Calculated properties

compound	symmetry	experimental value	functional	remark	bulk resistivity at room temperature [μΩ·cm]
Pd$_{2}$HgZn	I4/mmm	-	DFT-PBEsol	-	4.0
LiGe	P4/mmm	-	DFT-PBEsol	-	8.2
Ni$_{3}$CdInS$_{2}$	R$\bar{3}$m	-	DFT-PBEsol	-	21.9
ThPtGa	P$\bar{6}$2m	-	DFT (r2SCAN)	-	43.7
KCu$_{4}$Se$_{3}$	P4/mmm	resistivity = 180 μΩ cm (single crystal, 300 K, dc four-probe)	DFT (r2SCAN)	-	84.5
LiSr$_{2}$Pt$_{2}$	Immm	-	DFT-PBEsol	-	11.3
Li$_{6}$TlSb	R$\bar{3}$m	-	DFT-PBEsol	-	25.6
RbPdP	P4/nmm	-	DFT (r2SCAN)	relaxed again to a c axis 7% longer than its try's	73.7
PdIn	Pm$\bar{3}$m	-	DFT-PBEsol	-	11.9
BaAu	Cmcm	-	DFT-PBEsol	-	22.4
BaCd$_{5}$	P6/mmm	-	DFT (r2SCAN)	-	25.0
HfTaC2	P4/mmm	-	DFT-PBEsol	-	14.6
LuCo$_{2}$Si$_{2}$	I4/mmm	-	DFT-PBEsol	-	13.6
OsIr$_{7}$Al$_{8}$	Pm$\bar{3}$m	-	DFT (r2SCAN)	-	1.9
Th$_{3}$Al$_{3}$Si	Imm2	-	DFT-PBEsol	-	44.4
NaGa$_{2}$Al$_{2}$	I4/mmm	-	DFT-PBEsol	-	9.9
Sc$_{2}$TiB$_{4}$H$_{2}$	R$\bar{3}$m	-	DFT (r2SCAN)	-	17.7
MgPt$_{5}$Se	P4/mmm	-	DFT (r2SCAN)	-	24.8
C14 Laves phase YbCd$_{2}$	-	-	DFT (r2SCAN)	-	17.5
KPdH$_{2}$	P4/mmm	-	DFT (r2SCAN)	-	4.2
LaAu$_{5}$In	I$\bar{4}$m2	-	DFT (r2SCAN)	-	30.5
CrB-type niobium monoboride	-	resistivity = 64.5 μΩ cm (CrB type, ceramic, hot-pressed)	DFT (r2SCAN)	-	9.7
SrPt$_{2}$Zn$_{2}$	I4/mmm	-	DFT (r2SCAN)	-	12.2
ZrTiB2C	R3m	-	DFT-PBEsol	-	6.9